DFT results

Task: estimate the r2SCAN meta-GGA result for trigonal GaBAs2 [P3m1, no. 156].
Answer: volume 18.1 Å³/atom

Q: What does GGA-PBEsol give for orthorhombic InAlPAs [Pmm2, no. 25] (-1.5% uniaxial strain along [001])?
A: The energy relative to the unstrained cell is 0.983 meV/atom and the uniaxial stress, positive in tension is -0.857 GPa.

Task: estimate the HSEsol result for monoclinic LaAuS2 [P2_1/m, no. 11] (+3.6% uniaxial strain along [100]).
Answer: computed band gap 2.24 eV

Task: estimate the r2SCAN meta-GGA result for tetragonal YTaGe [P4/nmm, no. 129] (on the lattice of YZrGe).
Answer: phonon-limited resistivity at 300 K 86.1 μΩ cm

Q: What does r²SCAN+SOC give for tetragonal Mg6SiAl [P4/mmm, no. 123] (remark: doubtful: the k-mesh, or the interpolation on it, may be too coarse)?
A: The density of states within about 0.2 eV of the Fermi level is 0.380 states/eV per atom.

Q: What does r²SCAN+SOC give for trigonal CsZnInF6 [P312, no. 149]?
A: The computed band gap is 5.09 eV.

Task: estimate the TASK result for Cu3PSSe3 [Cm].
Answer: mean electron effective mass 0.42 m_e

Task: estimate the PET-OMAD-S (machine-learned potential) result for tetragonal BeCdSe2 [I-42d, no. 122] (remark: without LO-TO splitting).
Answer: highest zone-center phonon frequency 497 cm-1

Q: What does TM give for monoclinic K2PbSeTe [P2_1/m, no. 11]?
A: The volume is 39.8 Å³/atom.

Task: estimate the optB88-vdW result for orthorhombic HfTaW4 [Cmmm, no. 65].
Answer: volume 17.1 Å³/atom

Q: What does GGA-PBEsol give for orthorhombic Pt2Pd2Zn [Immm, no. 71]?
A: The volume is 14.5 Å³/atom.

Task: estimate the rVV10 result for trigonal ZrPt2SSe5 [P3m1, no. 156].
Answer: bulk modulus 45 GPa

Task: estimate the RS-DDH+SOC result for tetragonal Sr2GeO4 [I4/mmm, no. 139].
Answer: computed smallest direct gap 5.853 eV

Q: What does PET-MAD-S 1.6 (machine-learned potential) give for La2GaTe [R-3m]?
A: The volume is 33.0 Å³/atom.

Q: What does GGA-PBEsol give for Ga3P2Sb [Imm2]?
A: The bulk modulus is 71 GPa.

Task: estimate the PET-OMAD-S (machine-learned potential) result for cubic Mn3Fe [Pm-3m, no. 221] (remark: without LO-TO splitting).
Answer: highest zone-center phonon frequency 221 cm-1

Task: estimate the r2SCAN meta-GGA result for monoclinic SnPb2SiO8 [C2/m, no. 12].
Answer: hole mass (harmonic mean over directions) 3.010 m_e, shear modulus (Hill average) 82.35 GPa, Young's modulus (Hill average) 214.6 GPa, Poisson's ratio (Hill average) 0.303 and longitudinal speed of sound in a polycrystal 6.016 km/s

Task: estimate the GGA-PBEsol result for hexagonal Lu2In [P6_3/mmc, no. 194].
Answer: formation energy -0.36 eV/atom

Q: What does vdW-DF-cx give for Mg2Al2S3Te2 [P-3m1]?
A: The lowest optical phonon at the zone centre (negative if imaginary) is 32.10 cm⁻¹.

Task: estimate the r²SCAN+SOC result for tetragonal HfCo2Cu [P4/mmm, no. 123].
Answer: computed band gap 0.00 eV

Q: What does GGA-PBEsol give for monoclinic AgVF6 [C2/m, no. 12] (+1% uniaxial strain along [010]) (remark: without LO-TO splitting)?
A: The highest zone-center phonon frequency is 620 cm-1.

Q: What does HSE06+D3(BJ) give for trigonal Pt3S2Se4 [P-3m1, no. 164] (remark: doubtful: it relaxed to a cell whose proportions differ from the given one's by over 8%)?
A: The formation energy is -0.48 eV/atom.

Q: What does PBEsol+SOC give for tetragonal LiInSe2 [P-4m2, no. 115]?
A: The hole mass (harmonic mean over directions) is 0.350 m_e.

Task: estimate the WC result for Ba2SeH2 [P-3m1].
Answer: mean electron effective mass 0.64 m_e

Q: What does HSE06 hybrid DFT give for Cd6SeSTe4 [C2] (on the lattice of Hg6SeSTe4)?
A: The mean distance to the nearest neighbour is 2.799 Å and the mean distance from the Cd site to its first shell of neighbours is 2.860 Å.

Task: estimate the HSE06 hybrid DFT result for NaCdAs [F-43m].
Answer: volume 23.4 Å³/atom
Measurements on NaCdAs (Pnma) find a volume of 22.71 Å³/atom (diffraction).

Q: What does PET-OMat-S+D3(BJ) (machine-learned potential) give for cubic SiF4 [I-43m, no. 217]?
A: The volume is 15.9 Å³/atom.
Measurements on SiF4 (I-43m) find a volume of 15.83 Å³/atom (diffraction).

Task: estimate the HSE06 hybrid DFT result for trigonal GeSi4C4Sn [P3m1, no. 156].
Answer: density of states within about 0.2 eV of the Fermi level 0.087 states/eV per atom

Q: What does HSE03 give for tetragonal IrCo2Al2Ga [I4/mmm, no. 139] (remark: doubtful)?
A: The volume is 12.4 Å³/atom.

Task: estimate the r2SCAN meta-GGA result for trigonal BaSc3Al8 [P3m1, no. 156].
Answer: formation energy -0.35 eV/atom

Q: What does SevenNet-l3i5 (machine-learned potential) give for tetragonal TaHfW3 [I4mm, no. 107]?
A: The formation energy is -0.09 eV/atom.

Task: estimate the r2SCAN meta-GGA result for MAX-phase Ti2CGe (+1.5% biaxial strain in the (10-10) plane, other dimensions held).
Answer: computed band gap 0.00 eV
As measured, unstrained Ti2CGe (P63/mmc) has a band gap of 0 eV (a metal, no gap).